As2 Li1 Pd1 Sr2 [Pmmn, no. 59] | DFT-PBEsol | crystal density 5.229 g/cc | mean nearest-neighbour distance 2.734 Å | lattice parameter a 4.279 Å | length of lattice vector b 8.599 Å | c 7.569 Å
Si2 Y1 [P6/mmm, no. 191], +1% uniaxial strain parallel to [0001] | DFT-HSE06 | volume per atom 19 Å^3/atom [experiment: unstrained Si2 Y1 (P6/mmm): volume = 17.71 Å³/atom (diffraction)]
N1 V1 [I41md, no. 109] | DFT-r2SCAN (remark: doubtful: the gap is so narrow that the bands may be crossed or inverted) | calculated energy gap 0.1 eV [experiment: N1 V1 (NaCl type, Fm-3m): band gap = 0 eV (a metal, no gap)]
Ag6 Ca1 Si2 [P4/mmm, no. 123] | DFT-r2SCAN (remark: doubtful) | vt (polycrystal) 2.095 km s⁻¹ | Debye temperature from elastic constants 265.5 K
Al5 Co2 Ir2 Ni1 [P-1, no. 2], ordered, space group P-1 | SOGGA11 (remark: doubtful: it includes the strain energy of another functional's geometry) | ΔE relative to the Cm configuration 2.136 meV atom⁻¹
MgTiCl6 [R-3] | DFT-r2SCAN | bulk modulus B 28 GPa
Al2 C2 Nb1 Zr3 [P-3m1, no. 164], P-3m1-ordered, unlike-pair fraction 0% | WC | calculated energy gap 0.0 eV
ordered Zn0.5Hg0.5S0.25Se0.75 [P3m1, no. 156], biaxially strained by +1.6% in the (0001) plane | DFT-PBEsol | E(ε) − E(0) 3.370 meV atom⁻¹ | average in-plane stress (tensile positive) 1.518 GPa